DFT results

With rVV10, we obtain for rhombohedral ordered Ge0.3Si0.7 (space group R3m, rhombohedral) a theoretical min. direct gap of 0.798 eV.
Calculations on CdSiAs2 (space group I-42d) (on the lattice of ZnSiAs2) with DFT-PBEsol yield a theoretical min. direct gap of 1.163 eV. Experimentally, unstrained CdSiAs2 (I-42d) has a band gap of 1.6 eV.
With DFT-PBE, we obtain for a two-dimensional crystal of Ti2N2FBr a theoretical min. direct gap of 0.592 eV.
Calculations on hexagonal ordered InSe0.5S0.5 (space group P-6m2, hexagonal) with PBE+D3(BJ) yield a theoretical min. direct gap of 0.529 eV.
Calculations on SiC (space group R-3m) with DFT-PBE yield a theoretical min. direct gap of 1.834 eV. In experiments on SiC (cubic, F-43m), the smallest direct gap is 6.0 eV (300 K).
With mBJ, we obtain for monoclinic TiSi2O6 (space group C2, monoclinic) (pressure: 5 GPa) a theoretical min. direct gap of 5.308 eV.
With DFT-PBE, we obtain for a two-dimensional crystal of tungsten(IV) selenide (WSe2) (cell parameters taken from WS2) a theoretical min. direct gap of 2.118 eV.
With B3PW91, we obtain for cubic zinc(II) sulfide (ZnS) (space group F-43m, cubic) (cell parameters taken from ZnSe) a theoretical min. direct gap of 2.855 eV. In the lab, unstrained ZnS (sphalerite, F-43m) shows a band gap of 3.6 eV (at Γ).
With DFT-HSE06, we obtain for monoclinic ordered In0.625Ga0.375Te (space group C2, monoclinic) (remark: doubtful: the cell may not be fully relaxed) a theoretical min. direct gap of 0.899 eV.
With HSE06@PBE, we obtain for orthorhombic LaZrNO2 (space group Pmma, orthorhombic) (pressure: 10 GPa) a theoretical min. direct gap of 2.563 eV. When LaZrNO2 (Pnma) at ambient pressure is measured, the band gap is 2.8 eV.
Calculations on table salt (NaCl) with PBE+D3 yield a theoretical min. direct gap of 5.098 eV. In experiments on NaCl (Fm-3m), the band gap is 8.5 eV (NaCl type).
Calculations on a two-dimensional crystal of tin(II) sulfide (SnS) (cell parameters taken from SnSe) with HSE06@PBE yield a theoretical min. direct gap of 1.876 eV.
Calculations on tetragonal Cs2BaPbCl6 (space group P4/mmm, tetragonal) with HSE06@PBE yield a theoretical min. direct gap of 3.583 eV.
With HSE06@PBE, we obtain for orthorhombic silicon dioxide (SiO2) (space group Ima2, orthorhombic) (under biaxial strain of -0.8% in the (001) plane) a theoretical min. direct gap of 7.698 eV. In the lab, unstrained SiO2 (P42/mnm) shows an optical gap of 8.75 eV (single crystal, 290 K, optical absorption threshold).
Calculations on tetragonal hafnium dioxide (under biaxial strain of -1% in the (001) plane) with DFT (LDA) yield a theoretical min. direct gap of 4.588 eV. As measured, unstrained HfO2 (phase not stated) has a smallest direct gap of 5.9 eV.
With DFT-HSE06, we obtain for HfZrTi2O8 (space group C222) a theoretical min. direct gap of 3.747 eV.
With PBE0@PBE, we obtain for monoclinic ordered Mg0.25Cd0.5Zn0.25Te (space group Cm, monoclinic) (under biaxial strain of +1% in the (001) plane) a theoretical min. direct gap of 2.327 eV.
With DFT-PBEsol, we obtain for monoclinic GeSi2N4 (space group Pm, monoclinic) (+0.8% uniaxial strain parallel to [100]) a theoretical min. direct gap of 3.741 eV.
Calculations on monoclinic HfPtS2Se2 (space group P2/m, monoclinic) with GW (G0W0@PBE) yield a theoretical min. direct gap of 1.381 eV.
Calculations on ScAlO3 (space group R3c) with r2SCAN+rVV10 yield a theoretical min. direct gap of 5.423 eV.
Calculations on MgCdZnS3 (space group P3m1) with HSE06@PBE yield a theoretical min. direct gap of 2.352 eV.
Calculations on YScSi2O7 (space group C2) (+5.4% shear strain between [010] and [100]) with DFT-HSE06 yield a theoretical min. direct gap of 6.814 eV.
Calculations on orthorhombic KScTi2O6 (space group Amm2, orthorhombic) with DFT-HSE06 yield a theoretical min. direct gap of 4.646 eV.
Calculations on orthorhombic BaPbZr2O6 (space group Amm2, orthorhombic) with DFT-HSE06 yield a theoretical min. direct gap of 5.178 eV.